DFT results

crystal  symmetry  functional  formation energy from the elements [eV per atom]  experiment
BiMg$_2$Se$_3$F  P2$_1$/m, monoclinic  r2SCAN+rVV10  -1.6  -
Ba2WS5  P21/c  r2SCAN+rVV10  -1.5  -
Cr$_2$CoGa$_2$  I4/mmm, tetragonal  BEEF-vdW  -0.1  -
RuIrO$_5$  P4$_2$/mnm, tetragonal  r2SCAN+rVV10  -0.9  -
NiTi$_4$N$_3$  P6$_3$/mmc, hexagonal  r2SCAN meta-GGA  -1.5  -
Co$_2$MnSi  P4/mmm, tetragonal  r2SCAN meta-GGA  -0.4  Co2MnSi (Fm-3m): formation enthalpy -169.6 kJ/mol (powder, 298 K, high-temperature direct synthesis calorimetry)
Ni$_3$NbO$_6$  Pbcn, orthorhombic  r2SCAN+U  -1.8  -
Ba$_3$BiO$_6$  P2$_1$/c, monoclinic  r2SCAN meta-GGA  -2.1  -
Ni5B3  I4/mcm  r2SCAN meta-GGA  -0.2  -
Ag2CuO4Sb  P-1  r2SCAN+rVV10  -0.8  -
B2O2S  I41  r2SCAN meta-GGA  -1.8  -
TiMo3Sn2  P42/mmc  r2SCAN meta-GGA  0.1  -
Zn5CN2  P-4m2  r2SCAN+rVV10  0.0  -
ScZn$_2$Ga  Pnma, orthorhombic  r2SCAN meta-GGA  -0.5  -
MnCo$_2$B$_2$  P-3m1, trigonal  r2SCAN meta-GGA  0.0  -
TiAuP  Pm, monoclinic  r2SCAN+rVV10  -0.8  -